AlB2-type YB2 in P6/mmm, Ti substituting for Y, 1 in 8
functional: PBEsol
substitutional energy: -0.5 eV

ScPtPd₂ intermetallic in P4/mmm, neutral platinum vacancy, supercell of 32 atoms
functional: BEEF-vdW
electronic DOS in a window of about ±0.4 eV centered on the Fermi energy: 0.642 states/eV per atom

TaMo₃S₇Se in P3m1, neutral selenium on the sulfur site (site 3 of 7), supercell of 48 atoms
functional: GFN1-xTB (tight binding)
remark: doubtful: it relaxed to a cell whose proportions differ from the given one's by over 8%
electronic DOS in a window of about ±0.4 eV centered on the Fermi energy: 0.194 states/eV per atom

wolframite-type NiMoO₄
functional: SCAN0
remark: not the ground state
theoretical maximum gap around the Fermi energy: 4.147 eV
theoretical energy gap between occupied and unoccupied states: 4.147 eV
maximum local spin moment: 1.765 μB
lab value: band gap 1.7 eV (polycrystal, 295 K, optical reflectance edge); NiMoO4 (C2/m): ordered moment 1.62 μB (for Ni, 1.5 K, neutron powder diffraction)

TiPtO4 in I41md, (110) surface, 13.8 Å film
functional: HSE06
theoretical Eg^dir: 1.921 eV

ordered GeS₀.₂₅Se₀.₇₅ in Cmc2₁, free-standing 2D crystal, 1L
functional: rev-vdW-DF2
me*: 0.19 m₀

Pb₆S₅Te in C2/m, (100) surface plane, thickness t = 10.4 Å
functional: MACE-MPA-0 (machine-learned potential)
surface formation energy: 0.2 J m-2

Y₂IrNi intermetallic in Fm3̄m, (110) surface plane, thickness t = 9.5 Å
functional: BLYP
electronic DOS in a window of about ±0.2 eV centered on the Fermi energy: 0.613 states/eV per atom

IrSb₂ (iridium antimonide) in P2₁/c, (010) surface plane, thickness t = 6.6 Å
functional: LDA
remark: doubtful: it includes the strain energy of another functional's geometry
surface formation energy: 1.4 J m-2

Co₃CuAl₄ intermetallic in P4/mmm, neutral copper on the aluminum site (8-fold site), pure-element reservoirs, 32-atom supercell
functional: r2SCAN
defect formation energy: 1.8 eV

Ba₂SrSi₃O₉ in R3̄m
functional: HSE06
hole effective mass (harmonic mean over directions): 1.839 m₀
BaSiO₃–SrSiO₃ mixing energy (R3̄m endmembers as reference): 11.21 meV atom⁻¹

Zr4AgAu3Zn8 in Imm2
functional: HSE06
formation energy from the elements: -0.3 eV/atom

alpha-K₃NiO₂, neutral interstitial hydrogen, supercell of 24 atoms
functional: PBEsol
remark: doubtful: the moment doesn't fit the electron count, so bands are partly filled on this k-mesh
theoretical maximum gap around the Fermi energy: 0.558 eV
theoretical energy gap between occupied and unoccupied states: 0.000 eV

Ta₃Mo₃CN₃ in P4mm, vanadium dopant on a molybdenum site (next to 2 N), substituted fraction x = 1/12
functional: PBEsol
substitutional energy: -0.3 eV

RhPS in P2₁3
functional: r2SCAN
median ħω of optical transitions: 3.685 eV

SrAgCrTe₃ (strontium silver chromium telluride) in P2₁/m, (001) surface plane, thickness t = 9.4 Å
functional: PBEsol+SOC
maximum local spin moment: 3.314 μB
max. abs. orbital moment on a single atom: 0.038 μB

InGa₆P₅As₂ in R3m, neutral phosphorus vacancy (site 1 of 5), pure-element reservoirs, 42-atom supercell
functional: BEEF-vdW
remark: doubtful: it includes the strain energy of another functional's geometry
defect formation energy: 3.1 eV

RuCoSi₂ (ruthenium cobalt silicide) in P2₁
functional: PBEsol
magnetic moment: 0.2 Bohr magnetons per atom

CaIr2GaSi, (100) film, about 8 Å thick (on the ordered crystal's own axes)
functional: PBEsol
a: 4.100 Å
unit-cell parameter b: 10.13 Å
mean NN distance: 2.511 Å
height difference Δz between the highest and lowest atoms: 6.283 Å

Ti₃Ru₂ intermetallic in P4/mmm
functional: r2SCAN
formation energy from the elements: -0.7 eV/atom

MgZr₃Sc₃Sn intermetallic in Pm
functional: rSCAN
remark: doubtful: it includes the strain energy of another functional's geometry
formation energy from the elements: -0.2 eV/atom

Ga3BN4 in P-43m
functional: PBEsol
GaN–BN mixing energy (F4̄3m endmembers as reference): 191.4 meV atom⁻¹

Y2CuCo3Ge4 in P-4m2, neutral Cu-on-Co antisite (4-fold site), 30-atom cell, from the pure elements
functional: SevenNet-l3i5 (machine-learned potential)
defect formation energy: -0.1 eV

Ni₅GeS₂ in I4/mmm, free-standing 2D crystal, 1L
functional: rVV10
E_vac − EF: 5.3 eV